Computed values

PBEsol predicts that Ga substituting for Al in A15 Mo3Al (space group Pm-3n) (1 in 8) has a lattice constant a of 4.922 Å, a mean distance from the doped site to its 12 nearest neighbours of 2.752 Å and a change in volume per atom of -0.060 %. In the lab, GaAlO3 (alloy, R-3c) shows a band gap of 6.45 eV (film, XPS energy-loss onset). PBE+D3(BJ) predicts that the (100) surface of GaAlO3 (space group Pmn21) (10.7 Å film) (remark: doubtful: the cells may differ in a second way, such as a distortion that only some of them made, so their differences needn't come from the stated change) has a calculated smallest direct gap of 2.540 eV. PBEsol gives a neutral Sb-site vacancy (V_{Sb}) (next to 2 Al and 2 Ga) in Ga2AlSb3 (space group Cm, No. 8) (supercell of 30 atoms) a calculated gap between filled and empty levels of 0.000 eV. PBE+D3(BJ) predicts that substitutional As on the Se site (As_{Se}) (site 3 of 6) in W3MoS2Se6 (space group P3m1, No. 156) (As doping level: 4.17%) (remark: doubtful: the moment doesn't fit the electron count, so bands are partly filled on this k-mesh) has a net spin moment of the cell of 0.627 μB and a largest spin moment on one atom of 0.075 μB. rSCAN gives a (001)-oriented rocksalt lithium hydride surface (10.1 Å thick layer) an electron affinity of 1.62 eV. PBEsol+D3 gives a (010)-oriented aluminum selenide surface (space group Cc, No. 9) (13.4 Å thick layer) an ionization potential of 5.92 eV. PET-OMat-S (machine-learned potential) gives an atomically thin sheet of AlBN2 (remark: doubtful: the cell and its end members may not have kept one structure) an energy of mixing from BN and AlN as such sheets of 268.1 meV/atom. Stillinger-Weber (force field) predicts that Cd3HgSe2S2 (space group Pm) has a bulk modulus of 58 GPa. PBE predicts that a neutral N-site vacancy (V_{N}) (site 2 of 2) in Zr5C2N3 (space group R-3m, No. 166) (40-atom cell, chemical potentials of the pure elements) has a formation energy of 2.93 eV. PBE predicts that CdFe3O4 (space group Fmmm, No. 69) (remark: not the ground state) has a volume of 12.5 Å³ per atom. PBEsol predicts that substitutional Ge on the As site (Ge_{As}) in Hf3As2S3 (space group P-62m, No. 189) (substituted fraction x = 1/6) (remark: doubtful: it includes the strain energy of another functional's geometry) has a substitution energy of 1.02 eV. HSE06@PBE predicts that a (010)-oriented Al6As5P surface (space group Cm, No. 8) (12.1 Å thick layer) has an ionization potential of 5.78 eV. PBE gives a (010)-oriented TaNbBi2 surface (space group Imm2, No. 44) (3.9 Å thick layer) a mean distance to the nearest neighbour of 2.814 Å, a distance between the film's outermost nuclei of 5.496 Å and a shortest distance between two atoms of 2.767 Å. vdW-DF2 predicts that a sheet of HfZrS6 (remark: doubtful: it includes the strain energy of another functional's geometry) has a formation energy of -1.31 eV per atom. PBE predicts that a (11-20)-oriented chromium phosphide surface (space group P6_3/mmc, No. 194) (9.1 Å thick layer) (remark: doubtful: it includes the strain energy of another functional's geometry) has a surface energy of 1.93 J/m². PBE gives BaSrTiRuO6 (space group P4mm) a volume of 12.7 Å³ per atom. SevenNet-0 (machine-learned potential) gives Pb2SnS2Se (space group Cm) a formation energy of -0.51 eV per atom. PET-OMat-S (machine-learned potential) predicts that neutral interstitial Ga (Ga_{i}) in GaAl3O6 (space group Pm, No. 6) (30-atom cell, chemical potentials of the pure elements) has a formation energy of 6.54 eV. LDA gives a (010)-oriented CrVP2 surface (space group Imm2, No. 44) (7.9 Å thick layer) (remark: doubtful) a calculated band gap of 0.00 eV. r2SCAN predicts that an atomically thin sheet of Ge2SSe (space group P2_1/m, No. 11) (4L) has an electron affinity of 3.65 eV. r2SCAN predicts that substitutional Si on the B site (Si_{B}) in calcite-type iron borate (space group R-3c, No. 167) (Si doping level: 25%) (remark: not the ground state; doubtful: two programs disagree under PBEsol) has a density of states within about 0.4 eV of the Fermi level of 0.444 states/eV per atom and a spin polarisation near the Fermi level of -100 %. r2SCAN gives Pb3Se2Te (space group C2/m) a calculated band gap of 0.82 eV. r2SCAN0 gives MgCdSnGeO6 (space group R3, No. 146) a calculated band gap of 4.87 eV. PBEsol gives a (001)-oriented δ-hafnium nitride surface (6.7 Å thick layer) a mean distance to the nearest neighbour of 2.183 Å, a distance between the film's outermost nuclei of 4.674 Å and a shortest distance between two atoms of 2.113 Å.